Calculated properties

According to HSE, BaPd2Sn2 (C2/m) (+1.6% uniaxial deformation along [100]) has a density of states within about 0.2 eV of the Fermi energy of 0.459 states/eV per atom, a strain energy of 1.216 meV/atom and a uniaxial normal stress (compression negative) of 0.798 GPa.

According to r²SCAN, As2Ga5N2P (R3m) has a density of states within about 0.2 eV of the Fermi energy of 0.055 states/eV per atom.

At the r²SCAN level, infinite-layer CuO2Sr (+2.25% shear deformation between [110] and [001]) (remark: without LO-TO splitting) shows a highest phonon wavenumber at q = 0 (without LO–TO splitting) of 515 cm^-1. In experiments on unstrained CuO2Sr (Cmcm), the highest zone-centre phonon is 580 cm⁻¹ (single crystal, polarized far-infrared reflectivity fit).

According to r²SCAN, AlNZr2 (R-3m) has an elastic-constant Debye temperature T_D of 505.0 K.

According to HSEsol, V5RuGa2 (P-4m2) has a volume per atom of 13 Å³/atom.

According to GGA-PBEsol, Li2Mg2SnTe4 (C2/m) (remark: doubtful) has an average ε_∞ of 8.907 and a long-wavelength index of refraction (isotropic average) of 2.985.

At the r²SCAN level, stannite Cu2CdSiTe4 (I-42m) (+2% biaxial strain in the (110) plane) shows a strain energy of 6.778 meV/atom and a direction-averaged in-plane stress σ_ip (positive for tension) of 1.905 GPa.

According to HSE, GaLiO4Zn2 (I-42m) has a calculated band gap of 3.6 eV.